Computed values

According to SevenNet-l3i5 (machine-learned potential), BaAg2GeS4 [I-42m] has a cell volume per atom of 24.5 A^3/atom. As measured, BaAg2GeS4 (I-42m) has a volume of 23.36 Å³/atom (diffraction).